revPBE predicts that a neutral vacancy on the Al sublattice (V_Al) (site 2 of 2) in GaAl₂Sb₃ [P3m1, trigonal] (24 atoms per supercell, pure elements as reference) (remark: doubtful: it includes the strain energy of another functional's geometry) has a formation energy of 2.13 eV. r2SCAN predicts that an Ir dopant on a Pt site (Ir_Pt) in platinum diarsenide [Pa3̄, cubic] (substituted fraction x = 1/8) (remark: doubtful) has a substitution energy of 0.28 eV. PBE+D3(BJ) predicts that VPtSSe₃ [Pm, monoclinic] has a volume of 19.1 Å³/atom. SCAN predicts that a neutral vacancy on the Os sublattice (V_Os) in CsOs₂O₆ [I4₁/amd, tetragonal] (supercell size: 36 atoms) (remark: doubtful: the average over energy may be far from the value at the Fermi level itself, and can even change the other way) has a density of states within about 0.4 eV of the Fermi level of 0.448 states/eV per atom. PBEsol gives the (110) facet of ordered Zr₀.₅Ti₀.₅N [P4/mmm, tetragonal] (d_slab = 6.7 Å) (remark: doubtful: it includes the strain energy of another functional's geometry) a surface energy of 1.59 J/m2. HSEsol predicts that the (11-20) surface of AlBN2 [P3m1] (8.6 Å film) has a computed smallest direct gap of 3.944 eV. PBEsol gives YScTa₂Ga₄As₄ [C222, orthorhombic] a mean distance from Y to its 10 nearest neighbours of 2.899 Å. LDA predicts that a neutral vacancy on the C sublattice (v_C) (next to 3 Si and 1 V) in VSiC₂ [P6₃mc, hexagonal] (supercell size: 32 atoms) has a density of states within about 0.4 eV of the Fermi level of 0.551 states/eV per atom. PBE+D3 predicts that a neutral vacancy on the In sublattice (V_In) in CuAu-ordered In₀.₅Ga₀.₅P (supercell size: 32 atoms) (remark: doubtful: the moment doesn't fit the electron count, so bands are partly filled on this k-mesh) has a net spin moment of the cell of 0.804 μB and a largest spin moment on one atom of 0.061 μB. r2SCAN gives the (112̄0) facet of nickeline (nickel arsenide) [P6₃/mmc, hexagonal] (d_slab = 7.2 Å) (remark: doubtful: it includes the strain energy of another functional's geometry) a surface energy of 1.05 J/m2. PBE predicts that CSi3 [P3] has a formation energy of 0.17 eV/atom. r2SCAN+D3(BJ) gives an isolated sheet of Bi₃SbS₂TeSe₃ [Cm, monoclinic] (2L) a computed band gap of 0.52 eV. PBE predicts that neutral Cu in an interstitial position (Cuᵢ) in Ge₇C [P4̄3m, cubic] (supercell size: 32 atoms) (remark: doubtful) has a density of states within about 0.4 eV of the Fermi level of 0.186 states/eV per atom. rigid-ion Morse (force field) predicts that the (001) facet of ordered Sn₀.₅Ge₀.₅O₂ [P4̄2₁m, tetragonal] (d_slab = 6.1 Å) has a surface energy of 1.75 J/m2. r2SCAN predicts that a Sb dopant on a Ta site (Sb_Ta) in ZrTaTe₄ [P3̄m1, trigonal] (substituted fraction x = 1/4) has a density of states within about 0.4 eV of the Fermi level of 0.333 states/eV per atom. PBE gives the (100) facet of PdNiSi₂ [Pmn2₁, orthorhombic] (d_slab = 11.9 Å) a work function of 4.68 eV. LDA gives rock-salt titanium nitride [Fm3̄m, cubic] a density of states within about 0.4 eV of the Fermi level of 0.429 states/eV per atom. r2SCAN gives the (11-20) surface of MoRu [P-6m2] (4.1 Å film) a work function of 3.97 eV. PBEsol gives a film with its surfaces parallel to the (001) planes of iron (approximately 7 Å thick, with Ti on the outermost Fe sites) a computed band gap of 0.00 eV. PBEsol predicts that a neutral vacancy on the Pb sublattice (V_Pb) (site 4 of 5) in ordered PbHf₀.₂Ti₀.₈O₃ [Cm, monoclinic] (supercell size: 25 atoms) (remark: doubtful) has a net spin moment of the cell of 0.306 μB and a largest spin moment on one atom of 0.052 μB. PBEsol predicts that Cs₂Tl₂Cl₃F₃ [R3m, rhombohedral] has a mean electron effective mass of 0.59 m_e. r2SCAN+rVV10 predicts that a Sb dopant on a Te site (Sb_Te) in PbSnSe₂Te [R3m, rhombohedral] (substituted fraction x = 1/7) (remark: doubtful: it includes the strain energy of another functional's geometry) has a substitution energy of 0.78 eV. PBE predicts that a neutral S-on-Sb antisite in K2Sb2ZrS6 [P-3] (33-atom cell) has a computed widest gap near the Fermi level of 0.681 eV and a computed gap between filled and empty levels of 0.298 eV. PBE gives HfWN₂ [P3̄m1, trigonal] a density of states within about 0.2 eV of the Fermi level of 0.220 states/eV per atom and a mean Fermi velocity of 4.127 10⁵ m/s. r2SCAN gives the (112̄0) facet of ordered Ge₀.₇₅Si₀.₂₅ [P3m1, trigonal] (d_slab = 8.0 Å, hydrogen termination) a computed band gap of 1.65 eV. In the lab, GaS (beta-GaS, hexagonal layered, P63/mmc) shows a band gap of 2.44 eV (few layers, 10.3 nm, spectroscopic imaging ellipsometry). PBE0@PBE predicts that an isolated sheet of β-gallium(II) sulfide (2L) has a computed band gap of 3.50 eV. LDA predicts that a sheet of MgPbO2 [P4mm] (4 layers) (remark: doubtful) has an ionization energy of 4.26 eV. r2SCAN gives the (112̄0) facet of ilmenite-type sodium bismuthate (d_slab = 11.2 Å) an ionization energy of 7.22 eV. RPBE gives a neutral Sn interstitial (Snᵢ) in ordered Sn₀.₃₇₅Si₀.₁₂₅Ge₀.₅ [P3m1, trigonal] (32 atoms per supercell, pure elements as reference) (remark: doubtful: it includes the strain energy of another functional's geometry) a formation energy of 1.23 eV. PBEsol predicts that a Sb dopant on a Se site (Sb_Se) (site 7 of 7) in BGSe [Pc, monoclinic] (substituted fraction x = 1/14) has a lattice constant a of 7.722 Å, a lattice constant b of 6.406 Å, a lattice constant c of 15.05 Å, a mean distance from the doped site to its 3 nearest neighbours of 2.615 Å and a change in volume per atom of 1.755 %. r2SCAN+D3(BJ) predicts that an isolated sheet of BiSbSeTe₂ [R3m, rhombohedral] (2L) (remark: doubtful) has an electron affinity of 4.57 eV. PET-OMat-S (machine-learned potential) predicts that MgCd2ZnTeS3 [P1] has a transverse speed of sound in a polycrystal of 2.118 km/s and an elastic Debye temperature of 238.6 K.